DFT results

We ran DFT-r2SCAN on SrGeBr6 in #225 and found that its volume is 41.8 Å³/atom.
We ran DFT-r2SCAN on PtCu3 in #221 (+2% strain applied along the [110] axis) and found that its volume is 12.6 Å³/atom.
When AuAgBi4 in #123 is calculated with DFT-HSE06, the volume is 28.9 Å³/atom.
We ran PBEsol+D3(BJ) on AlGaTeSe2 in #8 and found that its volume is 23.5 Å³/atom.
When La2Ru4Si3GeN2 in #38 is calculated with DFT-r2SCAN, the volume is 16.4 Å³/atom.
When Hf3ZrTi2Au3Cu3 in #35 (-1.2% strain applied along the [001] axis) is calculated with DFT-r2SCAN, the volume is 17.2 Å³/atom.
When Mg2YCo2 in #139 is calculated with DFT-HSE06, the volume is 20.2 Å³/atom.
When epsilon-tantalum(III) nitride in #189 (+1.6% biaxial strain parallel to (0001)) is calculated with DFT-PBEsol, the volume is 11.5 Å³/atom. In the lab, unstrained TaN (P-62m) shows a volume of 11.34 Å³/atom (diffraction).
We ran DFT-r2SCAN on SmAs2O4Br in #123 and found that its volume is 15.0 Å³/atom.
When Sc2ZnO4 in #160 (at 8 GPa) is calculated with DFT-r2SCAN, the volume is 11.7 Å³/atom.
We ran SCAN+rVV10 on TaWS3Te in #156 and found that its volume is 20.3 Å³/atom.
We ran PBEsol+D3(BJ) on In4AlSb5 in #119 and found that its volume is 32.8 Å³/atom.
When AgYO2 in P63/mmc is calculated with SevenNet-0 (machine-learned potential), the volume is 14.8 Å³/atom.
We ran DFT-r2SCAN on Ba4Li3AgAs4 in Imm2 and found that its volume is 27.4 Å³/atom.
We ran DFT-PBEsol on Pd2In3 in P-3m1 and found that its volume is 19.6 Å³/atom.
We ran DFT-HSE06 on Na3HF2 in #164 and found that its volume is 12.9 Å³/atom.